Formula; Space group; Method; Remark; Result; experimental value
mercury ruthenium bromide Hg2RuBr8; P-1; r2SCAN+rVV10; -; ΔHf -0.43 eV atom⁻¹; -
CuLaO8S2; P-3m1; r²SCAN; -; "average net Bader charge per La atom 2.32 e; average net Bader charge per Cu atom 0.89 e; average net Bader charge per S atom 4.06 e; average net Bader charge per O atom -1.42 e"; -
KNiPO4; R-3; r2SCAN+U; -; avg. spin mag. moment per Ni (own + induced) 2 μ_B; -
YRh5Sb2; Immm; r²SCAN; -; "lightness (L*) 83; a* -4; b* 9; CIELAB chroma C* 9"; -
rubidium tin arsenide RbSnAs; P63mc; r2SCAN+rVV10; -; "mn* parallel to the (001) plane 0.12 m_e; effective mass of electrons along the crystallographic c axis 0.15 m_e"; -
thulium gold oxide Tm3AuO6; P-1; r²SCAN; -; "conduction-band effective mass at 9° to the b direction 1.1 m_e; electron effective mass along an axis tilted 23 degrees from [101] 3.2 m_e; electron effective mass along an axis tilted 17 degrees from [10−1] 6.7 m_e"; -
intermetallic ZrNb2W; P4/mmm; r²SCAN; -; "lightness (L*) 81; a* 3; b* 2; CIELAB chroma C* 3"; -
dibarium silicide; Fm-3m; r2SCAN shifted to the HSE06 gap; -; "refractive index extrapolated to infinite wavelength 4.04; high-frequency relative permittivity 16.3; index of refraction at 589 nm 3.39; photon energy at which the direct absorption coefficient reaches 1 μm⁻¹ 0.40 eV; calculated onset–gap separation (E_onset − E_gap) 0.01 eV; photon energy at which the direct absorption coefficient reaches 10 μm⁻¹ 0.72 eV"; -
potassium zinc antimonide KZnSb; P63/mmc; r2SCAN+rVV10; -; "G-modulus 22.3 GPa; Young modulus 53.8 GPa; Poisson's ratio ν 0.21; volumetric mass density 4.12 g/cm3; bulk modulus under hydrostatic loading 25.6 GPa; universal anisotropy index (5G_V/GR + KV/KR − 6) 1.5"; -
lithium rhodium hafnium oxide Li4RhHfO6; C2; HSE06; -; calculated Eg 1.72 eV; -
intermetallic Ti5Al; P-62m; r²SCAN; -; "G-modulus 67.6 GPa; Young modulus 171 GPa; Poisson's ratio ν 0.26; volumetric mass density 4.36 g/cm3; bulk modulus under hydrostatic loading 120 GPa; universal anisotropy index (5G_V/GR + KV/KR − 6) 0.00"; -
strontium cerium copper selenide Sr2CeCu2Se5; C2/m; HSE06; -; "calculated smallest direct band-gap energy Eg,dir 1.29 eV; calculated Eg (with SOC) 0.95 eV; calculated direct band gap with SOC 1.17 eV"; -
intermetallic PdGa2Sn; P21/m; r²SCAN; -; atomic volume 18.6 A^3/atom; -
intermetallic Sc5Ni2Ag; I4/mcm; r²SCAN; -; ΔHf -0.31 eV atom⁻¹; -
GeNaS2; P2/m; HSE06; -; calculated Eg 2.02 eV; -
intermetallic HfRuAl; Cmcm; r²SCAN; metallic, and in good metals electrons carry most of the heat; "bulk-to-shear modulus ratio 2.26; longitudinal elastic wave velocity (vl) 5.21 km s⁻¹; transverse sound velocity 2.75 km s⁻¹; mean sound velocity vm 3.07 km s⁻¹; Debye temperature TD 357 K; lower limit of lattice thermal conductivity 0.91 W/(m·K)"; -
Ag3AtSe; P21; r2SCAN+rVV10; -; "average Bader volume of Ag 20.6 Å^3; average Bader volume of Se 25.1 Å^3; average Bader volume of At 39.0 Å^3"; -
LaRuSn2; Cmcm; r²SCAN; -; "σ_abs/V for a small spherical nanoparticle in water at λ = 400–700 nm 14 μm²/μm³; σ_abs/V for a small spherical nanoparticle in water at λ = 700–1350 nm 4.7 μm²/μm³"; -
intermetallic Cu5Zn2Al2; C2/m; r²SCAN; -; N(EF) 0.20 per eV per atom; -
AsO6SbZn; P-31c; r²SCAN; -; average electron effective mass 0.27 m_e; -
Ag2AsCuSe4; I-4; r2SCAN+rVV10; -; N(EF) 0.010 per eV per atom; -
Zr2I3Cl3; P-62m; r2SCAN+rVV10; -; "closest Zr–Cl contact distance 2.58 Å; closest Zr–I contact distance 2.88 Å"; -
AsCa2HgP; Cmc21; r²SCAN; -; average electron effective mass 0.19 m_e; -
intermetallic Ti2Cu4GaAl; P4/mmm; r²SCAN; -; "copper electric field gradient (Vzz) -0.43 ×10²¹ V/m²; asymmetry parameter of the electric field gradient at Cu 0.95; absolute value of the nuclear quadrupole coupling constant of copper 2.27 MHz; highest ν_NQR(Cu) 1.29 MHz; gallium electric field gradient (Vzz) 0.31 ×10²¹ V/m²; asymmetry parameter of the electric field gradient at Ga 0.00"; -
Ag3NbO4; Pmn21; r2SCAN with spin–orbit coupling; -; "spin-orbit-induced spin splitting in the valence band 0.00 meV; conduction-band spin splitting 0.00 meV"; -
BaPd2InSb; P4/nmm; r2SCAN+rVV10; -; "absolute value of the nuclear quadrupole coupling constant of indium 105 MHz; highest ν_NQR(In) 17.4 MHz; antimony electric field gradient (Vzz) -20.0 ×10²¹ V/m²; asymmetry parameter of the electric field gradient at Sb 0.00; absolute value of the nuclear quadrupole coupling constant of antimony 263 MHz; highest ν_NQR(Sb) 78.8 MHz"; -
intermetallic NiIrCuGa; Pmmm; r²SCAN; -; "average net Bader charge per Ni atom 0.01 e; average net Bader charge per Ir atom -0.82 e; average net Bader charge per Cu atom 0.15 e; average net Bader charge per Ga atom 0.65 e"; -
Sr(BF4)2; P-3m1; r2SCAN+rVV10; -; atomic volume 12.5 A^3/atom; Sr(BF4)2 (Pbca): volume = 11.90 Å³/atom (200 K, diffraction)
barium magnesium phosphide Ba2Mg2P3; C2/m; r2SCAN+rVV10; -; elastic constant C46 -2.9 GPa; -
Co3Ir; Imm2; r²SCAN; -; "elastic constant C11 314 GPa; elastic constant C12 123 GPa; elastic constant C13 228 GPa; elastic constant C22 434 GPa; elastic constant C23 156 GPa; elastic constant C33 396 GPa"; -
barium manganese oxide Ba8Mn8O21; Pm; r2SCAN+U; -; splitting between the top valence band and the next same-spin band 0.15 eV; -
intermetallic Nb2Zn; P42/mnm; r²SCAN; -; "reflectance at 450 nm 56 %; reflectance at 550 nm 63 %; reflectance at 633 nm 66 %; reflectance at 650 nm 67 %"; -